With PBE+D3, we obtain for zinc-blende gallium(III) antimonide (F-43m) a longitudinal velocity of sound of 4.07 km s⁻¹, a transverse acoustic velocity of 2.36 km s⁻¹ and a Debye temperature TD of 252 K. As measured, it has a longitudinal speed of sound of 4.3 km/s, a transverse speed of sound of 2.52 km/s and a Debye temperature of 266.1 K (zincblende, from elastic constants, referred to 0 K).

Calculations on cubic Laves phase GdIr₂ with optB86b-vdW yield a volume per atom of 18.0 A^3/atom. As measured, it has a volume of 17.93 Å³/atom (diffraction).

With LDA, we obtain for monoclinic KLuW (remark: the highest polar mode's) a νTO(Γ) of 924 1/cm.

Calculations on CrP4 (C2/c) with r2SCANh yield a μ_spin(Cr) of 2.13 Bohr magnetons.

With r2SCAN with its own U and V, we obtain for BaMnO₃ (barium manganese trioxide) (P6₃mc) (DFT+U geometry obtained with the r2SCAN functional) a μ_spin(Mn) of 2.78 Bohr magnetons. In experiments on BaMnO3 (hexagonal, P63/mmc), the ordered moment is 3 μB (for Mn, 1.8 K).

Calculations on CsPbI₂Br (Pnma) with LAK yield a volume per atom of 47.2 A^3/atom. When CsPbI2Br (P21/m) is measured, the volume is 48.16 Å³/atom (295 K, diffraction).

Calculations on CsCl-type TlI (Pm-3m) with vdW-DF3-opt2 yield a computed direct band gap of 1.91 eV. Experiment gives TlI (Cmcm) a band gap of 2.87 eV (single crystal, 2 K, polarised reflectance).

With GGA-PBE, we obtain for PbBrF (P4/nmm) an elastic tensor component C33 of 4.5 GPa, an elastic tensor component C44 of 8.8 GPa and an elastic tensor component C66 of 21.7 GPa.